DFT results

rigid-ion Morse (force field) gives MgZnO2 [No. 156] (+3% isotropic strain within the (0001) plane) (remark: doubtful: it relaxed to a cell whose proportions differ from the given one's by over 8%) a strain energy per atom of -4.834 meV atom⁻¹ and an average in-plane stress (tensile positive) of -11.07 GPa.

HSE06@PBE predicts that SiZrGe2O8 [No. 25] has a theoretical lowest direct band-gap energy E_dir of 4.169 eV.

PBE0 gives V2Mo2O11 [R-3m] a theoretical bandgap energy of 2.44 eV.

DFT-r2SCAN gives Sn2Si3CGe4 [Imm2] (+1% biaxial strain in the (001) plane) an a-axis length of 3.918 Å, a lattice parameter b of 3.977 Å, a c lattice constant of 27.77 Å, a crystallographic density Dx of 4.790 g cm⁻³, a mean nearest-neighbour (NN) spacing of 2.371 Å and a minimum first-shell coordination distance d_min of C of 2.142 Å.

MACE-MPA-0 (machine-learned potential) gives PdRuSi2 [No. 11] an average volume per atom of 14.2 Å^3/atom.

DFT-PBE gives BeCdZnS3 [P3m1] a formation energy from the elements of -0.73 eV/atom.

GFN1-xTB (tight binding) predicts that NbW3S7Se [Cm] (-1% uniaxial strain along [100]) has an average volume per atom of 16.9 Å^3/atom.

DFT-PBE gives YScGaN3 [No. 6] a harmonic average of the effective mass of holes over crystal directions of 0.586 mₑ.

DFT-PBE gives Al6PAs3Sb2 [No. 156] an average volume per atom of 25.2 Å^3/atom.

PBE+D3(BJ) gives WSTe [Cm] (-0.8% uniaxial strain along [100]) an a-axis length of 13.46 Å, a lattice parameter b of 3.337 Å, a c lattice constant of 10.26 Å, a crystallographic density Dx of 8.920 g cm⁻³, a mean nearest-neighbour (NN) spacing of 2.501 Å and a minimum first-shell coordination distance d_min of S of 2.391 Å.

DFT-PBE gives Ru6Rh7Co [P3m1] a net spin moment of 0.11 μB/atom.

PET-OMAD-S (machine-learned potential) gives layered perovskite LiLaTiO4 (-2.25% isotropic strain within the (001) plane) (remark: doubtful: it relaxed to a cell whose proportions differ from the given one's by over 8%) a strain energy per atom of 10.56 meV atom⁻¹ and an average in-plane stress (tensile positive) of -6.992 GPa.

DFT-PBE gives Hg2Ga [P-62m] a density of electronic states g(E) within roughly 0.2 eV on either side of the Fermi level of 0.381 states/eV per atom.

DFT-HSE06 predicts that Cd2SeTe [P3m1] has a theoretical lowest direct band-gap energy E_dir of 0.857 eV.

DFT-PBEsol gives GaTaO4 [No. 141] an electron band mass of 1.47 mₑ.

WC gives zinc-blende ZnS [F-43m] (+1% biaxial strain in the (111) plane) (remark: without LO-TO splitting) a maximum zone-center phonon frequency (no LO-TO splitting) of 277 cm-1. As measured, unstrained ZnS (F-43m) has a highest zone-centre phonon of 276.9 cm⁻¹ (inelastic neutron scattering at room temperature).

MACE-MPA-0 (machine-learned potential) predicts that SnSiC2 [No. 156] has a single-crystal elastic constant C44 of 67.94 GPa, an isotropic Poisson ratio (VRH) of 0.279, an empirically predicted hardness HV of 12.10 GPa, a longitudinal wave speed cL in a polycrystal of 7.069 km/s, a shear sound speed (polycrystalline) of 3.914 km/s and a Debye temperature derived from elastic moduli of 544.4 K.

DFT-PBE predicts that MgZnSn2O6 [No. 146] has an average volume per atom of 11.8 Å^3/atom.

DFT-r2SCAN predicts that Pb10S9Se [C2/m] (+4.5% uniaxial strain along [001]) has an a-axis length of 30.21 Å, a lattice parameter b of 4.137 Å, a c lattice constant of 8.857 Å, a crystallographic density Dx of 7.398 g cm⁻³ and an average transverse strain of -1.362 %.

DFT-r2SCAN predicts that VTi3Si2Ge2 [No. 6] has a formation energy from the elements of -0.60 eV/atom.

DFT-r2SCAN predicts that PtNiSi2 [No. 6] has a density of electronic states g(E) within roughly 0.4 eV on either side of the Fermi level of 0.277 states/eV per atom.

PBE+U gives La2Ag2Mn3O10 [I4/mmm] a largest local spin magnetic moment μ_spin of 3.350 μ_B.

MACE-MPA-0 (machine-learned potential) gives CuZnO2 [P3m1] (remark: without LO-TO splitting) a maximum zone-center phonon frequency (no LO-TO splitting) of 441 cm-1.

HSE06@PBE predicts that LiCaN [No. 62] ((001) in-plane biaxial strain of +2%, no out-of-plane cell relaxation) has a theoretical lowest direct band-gap energy E_dir of 2.406 eV.

PBE0 predicts that Sc2InGaN4 [No. 156] (P3m1-type order, 10% pairs of dissimilar atoms) has a theoretical bandgap energy of 3.03 eV.

DFT-PBE gives Ca2LaRuO6 [No. 148] (constrained to the Sr2LaRuO6 lattice) a net spin moment of 0.30 μB/atom.

PBE+D3(BJ) gives HfTi4Se10 [No. 164] (-0.8% isotropic strain within the (0001) plane) a strain energy per atom of 1.515 meV atom⁻¹ and an average in-plane stress (tensile positive) of -1.095 GPa.

DFT-PBE predicts that MgZnAl4O8 [No. 216] has an a-axis length of 8.172 Å, a crystallographic density Dx of 3.963 g cm⁻³ and a mean nearest-neighbour (NN) spacing of 1.939 Å.

Stillinger-Weber (force field) predicts that CdZn3S4 [No. 156] (-1% isotropic strain within the (0001) plane) has a strain energy per atom of 1.687 meV atom⁻¹ and an average in-plane stress (tensile positive) of -1.251 GPa.

DFT-PBE gives cristobalite-type BPO4 (uniaxially strained by -0.5% along [100]) a theoretical lowest direct band-gap energy E_dir of 7.407 eV.

PBE0 gives Li4AuCuSb2 [No. 160] ((0001) in-plane biaxial strain of +3%, no out-of-plane cell relaxation) a theoretical bandgap energy of 0.93 eV.

rSCAN predicts that TiWIr3Ni3 [No. 25] has a theoretical bandgap energy of 0.00 eV.